DFT results

crystal & space group & system & theory & remark & result & measured \\
\hline
hexagonal ZrTaN2 & P-6m2 & (11-20) surface plane, 4.6 Å thick film & PET-OMAD-S (machine-learned potential) & - & γ_surf 2.5 J m⁻² & - \\
MoS2 & - & Sb substituting for S in a sheet, 4.17% Sb & DFT-PBEsol & doubtful & work function φ 5.5 eV & - \\
Ni3Sn & Pmmn & (100) surface, 10.5 Å film & DFT (r2SCAN) & - & work function φ 4.8 eV & - \\
CoNi2Al3 & P4/mmm & (110) surface, 6.0 Å film & DFT (LDA) & - & work function φ 4.9 eV & - \\
orthorhombic ordered Mg0.25Zn0.75O & Imm2 & (100) surface plane, 8.6 Å thick film & DFT-PBEsol & - & γ_surf 1.2 J m⁻² & - \\
beta-zirconium chloronitride & - & - & PBE+D3(BJ) & - & average volume per atom 17 A^3/atom & volume = 17.29 Å³/atom (diffraction) \\
monoclinic SrCaC2H4O6Cl2 & Cm & - & MACE-MPA-0 (machine-learned potential) & - & average volume per atom 13 A^3/atom & - \\
rhombohedral CuTaO3 & R-3c & (11-20) surface plane, 5.2 Å thick film & DFT-PBEsol & - & ionization energy 5.7 eV & - \\
monoclinic HfNbO4 & P2_1/c & (001) surface plane, 10.6 Å thick film & BLYP & doubtful: the gap is so narrow that the bands may be crossed or inverted & theoretical bandgap energy 0.1 eV & - \\
SnSi3O8 & P2 & - & DFT-PBE & doubtful & direction-averaged hole mass m_h (harmonic mean) 1.420 m0 & - \\
tetragonal ordered Si1.5Ge0.5C & I-4m2 & - & DFT-PBEsol & - & unit-cell parameter a 3.266 Å; c-axis lattice parameter 14.85 Å & - \\
tetradymite-type Sb2SeTe2 & - & - & rVV10 & - & formation enthalpy -0.2 eV/atom & - \\
trigonal InGa2As3 & P3m1 & (11-20) surface plane, 8.2 Å thick film & DFT-PBEsol & - & conduction band minimum below the vacuum level 4.0 eV & - \\
monoclinic Ag2CuSn & P2_1/m & (010) surface plane, 9.1 Å thick film & RPBE & - & theoretical bandgap energy 0.0 eV & - \\
trigonal VSiC2 & P3m1 & substitutional Bi on the vanadium site (site 2 of 2), x_Bi = 12.5% & DFT (r2SCAN) & - & unit-cell parameter a 3.139 Å; c-axis lattice parameter 10.59 Å; average nearest-neighbor distance at the 4-coordinate dopant site 2.301 Å; relative variation of the volume per atom 3.787 % & - \\
orthorhombic In2AlP2Sb & Imm2 & - & PBEsol+D3(BJ) & - & theoretical bandgap energy 0.3 eV & - \\